S4Se2W3 (No. 8), isolated sheet, 1-layer slab by HSE06@PBE (remark: doubtful) → CBM depth below vacuum 3.54 eV
Fe6SSe5 (No. 6), isolated sheet, 1-layer slab by LDA (remark: doubtful) → electronic density of states near the Fermi level (within about 0.2 eV) 0.697 states/eV per atom
Pb3Se2SnTe2 (No. 139) by vdW-DF2 (remark: doubtful: it includes the strain energy of another functional's geometry) → Pb2SeTe–Sn2SeTe mixing energy (P4/mmm endmembers as reference) -4.664 meV atom⁻¹
Ge3O8Ti (No. 71) by PBE → static dielectric constant ε0 30.0
ordered Sc0.5Al0.5N (No. 166), neutral Al-on-Sc antisite defect, vs. pure elements, 28 atoms/cell by SevenNet-0 (machine-learned potential) → formation energy E_f 1.68 eV
B2CoFeNi2 (No. 42), (110) facet, 3.6 Å slab by PBEsol → vacuum work function 4.61 eV
ordered HfTa0.5Nb0.5C2 (No. 12), (010) facet, 6.4 Å slab by PBE → γ_surf 3.35 J/m²
ordered Zr0.5Ti0.5N (No. 12), (010) facet, 14.0 Å slab by PBEsol → vacuum work function 2.84 eV
BiGa2SbTe6 (No. 6) by PBE+D3(BJ) → atomic volume 32.1 Å³ per atom
ordered Hf0.5Ti0.5C (No. 59), (010) facet, 9.1 Å slab by PBE → vacuum work function 4.14 eV
PdPt3SiSn3Ti4 (No. 160) by rSCAN → hole effective mass (harmonic mean over directions) 0.742 m₀, Ti4PdPt3Sn4–Ti4PdPt3Si4 mixing energy (P-43m endmembers as reference) 15.54 meV atom⁻¹
PbSb2Te4, isolated sheet by PBE → average electron effective mass 0.10 m₀
As2GaIn2Sb (No. 156), neutral As monovacancy (next to 1 Ga and 3 In), 24 atoms per supercell by PBEsol → avg. 1NN radial relaxation around the defect (+ outward, − inward) -0.302 angstrom, maximum displacement of a host atom from its unrelaxed position 0.436 angstrom
WTe2 (tungsten(IV) telluride), isolated sheet by PBEsol → calculated widest band gap in the vicinity of the Fermi level 1.046 eV, calculated E_LUMO − E_HOMO 1.046 eV
Al2C3Hf5 (No. 166) by PW91 → electronic density of states near the Fermi level (within about 0.4 eV) 0.290 states/eV per atom
ordered Ba0.5Sr0.5TiO3 (No. 99), substitutional Zr impurity at the Ti site (6-fold site), site fraction 1/6 by PBE → substitution energy E_sub -0.62 eV
GaS (R-3m), sheet, 3 layers by PBE+D3(BJ) → valence band maximum below the vacuum level 5.79 eV; vs measured: GaS (P63/mmc): ionisation energy = 6.5 eV (ultraviolet photoemission in ultrahigh vacuum)
MgV2O6 (magnesium metavanadate) (No. 12) by PBEsol (remark: doubtful: it includes the strain energy of another functional's geometry) → formation energy per atom -2.43 eV atom⁻¹; vs measured: formation enthalpy = -2208.3 kJ/mol (298 K)
LuNi2B2C (lutetium nickel borocarbide) (No. 139), (100) facet, 3.4 Å slab by MS2 → vacuum work function 4.59 eV
GeSiW (No. 107), (110) facet, 9.3 Å slab by SevenNet-l3i5 (machine-learned potential) → γ_surf 1.57 J/m²
ordered Cd0.75Zn0.25Se (No. 156), substitutional Ga impurity at the Cd site (site 1 of 3), site fraction 1/12 by PBEsol → substitution energy E_sub 0.71 eV
Na5Cl3Br2 (C2/m), (100) surface, 9.1 Å film by PET-MAD-S 1.6 (machine-learned potential) → γ_surf 0.25 J/m²
Al4PAs3 (Pmm2) by PBEsol → formation energy per atom -0.47 eV atom⁻¹
Hf2SSe2Te (P3m1), Cl substituting for S, 11.1% Cl by r²SCAN+D3(BJ) (remark: doubtful) → electronic density of states near the Fermi level (within about 0.4 eV) 0.174 states/eV per atom